Calculated properties

At the LDA level, hcp elemental ruthenium shows a density of states within about 0.2 eV of the Fermi energy of 0.812 states/eV per atom and a mean Fermi speed of 6.468 10⁵ m/s.

At the SCAN level, CaHgBiF in P4/nmm (remark: doubtful: it includes the strain energy of another functional's geometry) shows a formation energy from the elements of -1.6 eV/atom.

At the PBEsol level, BaAlGeH in P3m1 (-0.75% strain applied along the [0001] axis) shows an average lateral strain of 0.124 %.

At the PW91 level, HfO2 in P42/nmc (-1.2% biaxial strain in the (001) plane) shows a calculated direct band gap of 4.821 eV. Experiment gives unstrained HfO2 (phase not stated) a smallest direct gap of 5.9 eV.

At the HSE06@PBE level, ordered MoS0.25Se1.5Te0.25 in Pm (uniaxial ε_[010] = +4.5%, ε_⊥ = 0) shows a calculated electronic band gap of 1.0 eV.

According to rSCAN, cubic lead hafnium oxide in Pm-3m has a volume per atom of 14 A^3/atom. Experimentally, PbHfO3 (Pbam) has a volume of 14.12 Å³/atom (diffraction).

According to PBEsol, GaAl2As3 in P3m1 has a cell parameter a of 4.014 Å, a c lattice constant of 9.825 Å, a mass density of 4.221 g/cm3 and a mean nearest-neighbour distance of 2.456 Å.

According to PBE, BaSrTi2O6 in P4mm has a calculated electronic band gap of 1.8 eV. In the lab, Ba0.5Sr0.5TiO3 (alloy, Pm-3m) shows an optical gap of 3.05 eV (film, spin-coated at 5500 rpm on Si, annealed at 850 C, Tauc plot from reflectance).

At the PBEsol level, AlCu in Pm-3m (started as CsCl type) shows a volume per atom of 13 A^3/atom. Measurements on AlCu (C2/m) find a volume of 14.03 Å³/atom (diffraction).

At the PBEsol level, MoFe2B4 in Immm (-1.5% strain applied along the [001] axis) shows a density of states within about 0.2 eV of the Fermi energy of 0.519 states/eV per atom, a near-E_F spin polarization of -59.29 %, a highest spin magnetic moment among all atomic sites of 0.687 μ_B, an elastic strain energy of 2.948 meV atom⁻¹ and a uniaxial normal stress (compression negative) of -7.869 GPa.

At the GFN1-xTB (tight binding) level, Ge11Sn in P3m1 shows a volume per atom of 25 A^3/atom.

According to r²SCAN+D3(BJ), Pb3C2Ge in P63mc (remark: doubtful: it includes the strain energy of another functional's geometry) has a formation energy from the elements of 1.2 eV/atom.